Formula; Space group; Case; Theory; Remark; Result; experiment
LiNbS3; R3c; +1.5% biaxial strain parallel to (0001); mBJ; -; hole mass (harmonic mean over directions) 0.975 m_e; -
O2SnZn; Pmma; -; rVV10; -; volume 18.3 Å³/atom; -
Li5V2F13; C2/m; -; PBE+U; -; "lattice constant a 10.71 Å; lattice constant b 5.082 Å; lattice constant c 7.843 Å; β of the conventional cell 97.60 °"; -
Ca3Cu2O4Cl2; I4/mmm; -; rev-vdW-DF2; -; density of states within about 0.4 eV of the Fermi level 0.151 states/eV per atom; -
Sn2S3Se; Pm; +1% biaxial strain in the (100) plane; PBE+D3; -; hole mass (harmonic mean over directions) 0.572 m_e; -
I2KTl; P-3m1; -; GGA-PBE; without LO-TO splitting; highest zone-center phonon frequency 106 cm-1; -
beta-tin nitride; -; -; RPBE+D3; doubtful: the gap is so narrow that the bands may be inverted; mean electron effective mass 0.08 m_e; -
CaO7Sr2V2; I4/mmm; -; PBE+U; -; net magnetic moment 0.00 μB/atom; -
Fe3GaSc2; P6_3/mmc; -; PET-OMat-S (machine-learned potential); -; lowest optical phonon at the zone centre (negative if imaginary) 105.4 cm⁻¹; -
CuPt-ordered AlAs2Ga; -; at 1.5 GPa; r²SCAN; -; volume 22.4 Å³/atom; -
tungsten disilicide; Fm-3m; -; r²SCAN; -; volume 16.7 Å³/atom; WSi2 (I4/mmm): volume = 13.48 Å³/atom (diffraction)
Ni4SiGe3; Pm; +0.8% biaxial strain in the (010) plane; GGA-PBE; doubtful; energy relative to the unstrained cell 0.876 meV/atom; -
Al8P4Sb3As; R3m; -1.5% biaxial strain in the (0001) plane; GGA-PBEsol; -; "hole mass (harmonic mean over directions) 0.233 m_e; energy relative to the unstrained cell 5.143 meV/atom; mean in-plane stress, positive in tension -2.312 GPa"; -
α-cesium lead iodide; -; -; GGA-PBE; -; hole mass (harmonic mean over directions) 0.150 m_e; -
Cd2S3Si2Te3; C2/m; -; rev-vdW-DF2; doubtful; density of states within about 0.2 eV of the Fermi level 0.318 states/eV per atom; -
NbAlN2; P-3m1; +2.4% biaxial strain in the (0001) plane; GGA-PBE; -; "lattice constant a 2.977 Å; lattice constant c 5.315 Å; density 6.021 g/cm³; mean distance to the nearest neighbour 2.126 Å; shortest distance from N to its first shell of neighbours 2.076 Å; longest distance from N to its first shell of neighbours 2.276 Å"; -
Bi2GeSb2Te7; P3m1; -; rVV10; without LO-TO splitting; highest zone-center phonon frequency 154 cm-1; -
MoO12W3; I4mm; -0.5% biaxial strain parallel to (001); PET-OMAD-S (machine-learned potential); -; volume 13.9 Å³/atom; -
Al2Ba3O8Zr; Cm; in the unit cell of Ba3Al2TiO8; PBE+U; -; calculated band gap 3.11 eV; -
C5MoTi4; R-3m; under uniaxial strain of +0.5% in the [0001] direction; GGA-PBE; -; mean transverse strain -0.111 %; -
B4C4CaTa; P4/m; -; MACE-MPA-0 (machine-learned potential); -; "shear modulus (Hill average) 72.20 GPa; Young's modulus (Hill average) 194.0 GPa; elastic constant C11 585.0 GPa; elastic constant C12 312.9 GPa; elastic constant C13 50.86 GPa; elastic constant C33 214.0 GPa"; -
CoBi2GeO6; R3; -2.25% biaxial strain in the (0001) plane, other dimensions held; LDA+U; -; net magnetic moment 0.30 μB/atom; -
Al2N4ScY; P2/m; -1.5% biaxial strain parallel to (001); GW (G0W0@PBE); -; calculated smallest direct gap 1.409 eV; -
AsGa3P2; P3m1; in the unit cell of In3P2As; MACE-MPA-0 (machine-learned potential); -; "shear modulus (Hill average) 27.36 GPa; Young's modulus (Hill average) 53.60 GPa; elastic constant C11 55.30 GPa; elastic constant C12 -0.41 GPa; elastic constant C13 -3.90 GPa; elastic constant C33 60.32 GPa"; -